Simulation summary

## tetragonal lanthanum cobalt iron oxide La2CoFeO6 (P4/mmm)
SevenNet-l3i5 (machine-learned potential) results
volume: 11.9 Å³/atom

## orthorhombic ZrVW intermetallic (Imma)
GGA-PBE results
volume: 17.6 Å³/atom

## lead-tin yellow type I (Pb2SnO4) (P42/mbc), under biaxial strain of -1.2% in the (100) plane
CHGNet 0.3.0 (machine-learned potential) results
volume: 18.5 Å³/atom

## hexagonal SbTaP2I2 (P-6m2), P = 0.5 GPa
DFT-LDA results
volume: 25.6 Å³/atom

## trigonal ordered Sn0.25Si0.75 (P3m1)
PET-OMAD-S (machine-learned potential) results
volume: 23.3 Å³/atom

## quadruple perovskite calcium copper titanate, under biaxial strain of +0.75% in the (111) plane
GGA-PBEsol results
volume: 10.1 Å³/atom
lab value: unstrained CaCu3Ti4O12 (Im-3): volume = 10.01 Å³/atom (diffraction)

## tetragonal ordered Hf0.5Zr0.5O2 (P-4m2), uniaxially strained by +2% along [110]
PET-OMat-S+D3(BJ) (machine-learned potential) results
volume: 11.3 Å³/atom

## Fe3Al2B (P4332)
GGA-PBE results
volume: 11.1 Å³/atom

## Ni2GeSi (Pmm2), +1.6% uniaxial strain along [100]
GGA-PBE results
volume: 12.6 Å³/atom

## calcite-type nickel carbonate
r²SCAN results
volume: 8.9 Å³/atom
lab value: volume = 9.05 Å³/atom (diffraction)

## monoclinic Sb4SSe2Te3 (Cm), under biaxial strain of +1% in the (001) plane
PET-OMAD-S+D3(BJ) (machine-learned potential) results
volume: 26.9 Å³/atom

## Al5N2P2As (I-4m2)
MACE-MPA-0 (machine-learned potential) results
remark: doubtful: it relaxed to a cell whose proportions differ from the given one's by over 8%
volume: 16.2 Å³/atom